DFT results

2H-WSe2 (P63/mmc); DFT-LDA; volume: 19 Å³ per atom; vs experiment: volume 20.15 Å³/atom (diffraction)
rhombohedral ScAl₂CNO (R-3m), under uniaxial strain of -3% in the [11-20] direction; DFT (PBEsol); volume: 11 Å³ per atom
orthorhombic Sr₂ZnO₃ (Pnma), -1% (100) biaxial strain; MACE-MPA-0 (machine-learned potential); volume: 15 Å³ per atom
cubic Y₃GaN (Pm-3m), under uniaxial strain of -0.8% in the [001] direction; DFT (PBEsol); volume: 21 Å³ per atom
tetragonal Al₃AsSb₂ (I-4m2), under uniaxial strain of -3% in the [001] direction; r2SCAN meta-GGA; volume: 27 Å³ per atom
tetragonal W₂TiC₃ (I4/mmm); r2SCAN meta-GGA; volume: 10 Å³ per atom
orthorhombic Au₄Al (Cmmm); PET-OMat-S (machine-learned potential); volume: 18 Å³ per atom; vs experiment: Au4Al (P213): volume 16.59 Å³/atom (diffraction)
L12 Ni₃Ge, under uniaxial strain of +0.8% in the [111] direction; HSE06 hybrid DFT; volume: 11 Å³ per atom
orthorhombic TaW₃Mo₄ (Pmmm); r2SCAN meta-GGA; volume: 16 Å³ per atom
cubic CdSnF₆ (Fm-3m); MS1; volume: 19 Å³ per atom; vs experiment: CdSnF6 (R-3): volume 15.06 Å³/atom (diffraction)
GdAg2Si2 (I4/mmm); HSE06 hybrid DFT; volume: 19 Å³ per atom
rhombohedral SrIrCuZn (R3m); r2SCAN meta-GGA; volume: 21 Å³ per atom